Task: estimate the B3LYP result for rock-salt barium selenide (#225) (using the r2SCAN-rVV10 relaxed structure).
Answer: calculated electronic band gap 3.29 eV
Experimentally, it has a band gap of 3.58 eV.